Simulation summary

Calculations on cubic copper(I) tetracyanoborate (space group P-43m, #215) (under biaxial strain of -1.2% in the (111) plane) with r2SCAN yield an ε_s of 3.3. With r²SCAN+SOC, we obtain for orthorhombic BaAsF (space group Cmcm, #63) (under biaxial strain of +1% in the (001) plane) a strain energy per atom of 1.504 meV/atom and an average in-plane stress (tensile positive) of 0.997 GPa. Calculations on rhombohedral Sr3Be3SbAs2H3 (space group R3, #146) with PBEsol+D3(BJ) yield a mean clamped-ion dielectric constant of 9.296 and a direction-averaged n(0) of 3.049. Calculations on rhombohedral ordered Mg0.5Cd0.5O (space group R-3m, #166) with HSE06 yield a calculated E_g (direct) of 3.386 eV. Calculations on cubic Sn3InN (space group Pm-3m, #221) with LDA (remark: doubtful: it includes the strain energy of another functional's geometry) yield a formation energy from the elements of 0.32 eV/atom. With MACE-MPA-0 (machine-learned potential), we obtain for rhombohedral Nb2Fe3Sn2 (space group R3m, #160) a compression modulus of 196 GPa. With GW (G₀W₀@HSE06), we obtain for Na3In3SeS5 (space group P31m) (at 2 GPa) a calculated E_g (direct) of 3.531 eV. With r2SCAN, we obtain for zircon-type scandium vanadate (space group I41/amd, #141) (at 6 GPa) a volume per atom of 11.3 Å3/atom. Experimentally, ScVO4 (I41/amd) at ambient pressure has a volume of 11.72 Å³/atom (diffraction).